Simulation summary

With PBE+U, we obtain for orthorhombic CaNdCoO₄ (Cmcm) a lattice constant a of 5.299 Å, a lattice constant b of 11.94 Å and a lattice constant c of 5.311 Å. In the lab, In0.5Al0.5N (alloy, wurtzite, P63mc) shows an optical gap of 2.56 eV (film, sputtered on sapphire, degenerate n-type 10^20-10^21 cm-3, Burstein-Moss shifted). With PBE, we obtain for trigonal ordered In₀.₅Al₀.₅N (P3m1) (+3% uniaxial strain along [0001], other dimensions held) a computed smallest direct gap of 0.612 eV. With SevenNet-l3i5 (machine-learned potential), we obtain for cubic AuCuPtSn (F4̄3m) an energy of formation of -0.1 eV/atom. Calculations on hexagonal ErFeSn (P6̄2m) with PBE yield a lattice constant a of 7.481 Å and a lattice constant c of 3.755 Å. With MACE-MPA-0 (machine-learned potential), we obtain for orthorhombic ordered Sc₀.₇₅Al₀.₂₅N (Pmmm) (+1.5% biaxial strain in the (100) plane, other dimensions held) an energy relative to the unstrained cell of 7.859 meV/atom and a mean in-plane stress, positive in tension of 7.479 GPa. With PET-MAD-S 1.6 (machine-learned potential), we obtain for orthorhombic Pb₃ZrTi₂O₉ (Pmm2) (-0.5% biaxial strain in the (001) plane) an energy relative to the unstrained cell of 0.371 meV/atom and a mean in-plane stress, positive in tension of -0.865 GPa. Calculations on Nb2AsP (Imm2) (-0.75% biaxial strain in the (001) plane) with LDA yield a density of states within about 0.2 eV of the Fermi level of 0.176 states/eV per atom, an energy relative to the unstrained cell of 2.252 meV/atom and a mean in-plane stress, positive in tension of -2.815 GPa. With r2SCAN+rVV10, we obtain for orthorhombic titanium orthosilicate (Fmmm) (remark: doubtful: it includes the strain energy of another functional's geometry) an energy of formation of -3.1 eV/atom. With PBE, we obtain for orthorhombic cesium strontium bromide (Pnma) (+2% biaxial strain in the (001) plane) an energy relative to the unstrained cell of 2.119 meV/atom and a mean in-plane stress, positive in tension of 0.432 GPa. With PBEsol, we obtain for hexagonal diamond Sn (P63/mmc) an elastic constant C44 of 18.89 GPa. In experiments on unstrained ZnS (F-43m), the volume is 19.78 Å³/atom (diffraction). Calculations on sphalerite (zinc sulfide) (+1.5% biaxial strain in the (001) plane) with PBE+D3(BJ) yield a volume of 20 Å³/atom. With PBE, we obtain for cubic KLaHf₂O₆ (Fm3̄m) a computed band gap of 2.6 eV. Calculations on a 2D slab of BiSbSe₃ with LDA (remark: without LO-TO splitting) yield a top optical phonon of 208 cm-1. With vdW-DF-cx, we obtain for orthorhombic Pt₂Ge (Pnma) (on the lattice of Ni2Ge) a density of states within about 0.4 eV of the Fermi level of 0.310 states/eV per atom. Calculations on orthorhombic ordered Sn₀.₇₅Si₀.₂₅O₂ (Pmmm) (-2% biaxial strain in the (010) plane) with PBE yield a longest distance from Si to its first shell of neighbours of 1.911 Å and a strain normal to the (010) plane of 0.854 %. With SevenNet-l3i5 (machine-learned potential), we obtain for Sr2LuNbO6 (P4/mmm) a bulk modulus of 143 GPa.